compound  space group  method  remark  result  observed
Tl2HgSiTe4  I-42m  HSEsol  -  volume 30.6 Å³ per atom  -
AgSbSe2F6  C2/c, No. 15  r²SCAN  -  formation energy per atom -1.80 eV per atom  -
K2LiCoF6  Fm-3m  r2SCAN+U  -  computed electronic band gap 2.42 eV  -
VCl2  C2/c  r2SCAN+U  -  ρ 3.08 g cm⁻³  VCl2 (hexagonal, P-3m1): density 3.09 g/cm³
bismuth monotelluride  P-3m1, No. 164  r²SCAN  -  volume 36.3 Å³ per atom  volume 33.89 Å³/atom (diffraction)
Fe2CuLiSe4  I-4, No. 82  r2SCAN+rVV10  -  formation energy per atom -0.55 eV per atom  -
BiDyRa2O6  Fm-3m, No. 225  r2SCAN+rVV10  4f moments left out  total magnetic moment per atom 0.00 μB per atom  -
LuNa3Br6  P21/c, No. 14  GGA-PBE  -  total magnetic moment per atom 0.00 μB per atom  -
pyrite-type platinum diantimonide  Pa-3, No. 205  r2SCAN+rVV10  -  formation energy per atom -0.53 eV per atom  formation enthalpy -161 kJ/mol, or -0.556 eV per atom (at 298 K, by direct synthesis calorimetry)
Pa2O4S  R-3m  r²SCAN  -  formation energy per atom -3.39 eV per atom  -
Yb2CCl2  P-3m1, No. 164  GGA-PBEsol  -  Hubbard-I promotion energy of an f electron into empty conduction states 6.0 eV  -
KNaMnO2  Cccm  PBEsol+DMFT at 600 K, paramagnetic  -  maximum DMFT instantaneous local moment √⟨m_z²⟩ 4.79 μB; largest persistent on-site moment along one axis in the paramagnetic DMFT solution 4.8 μB; E_g (DMFT, paramagnetic) 2.4 eV  -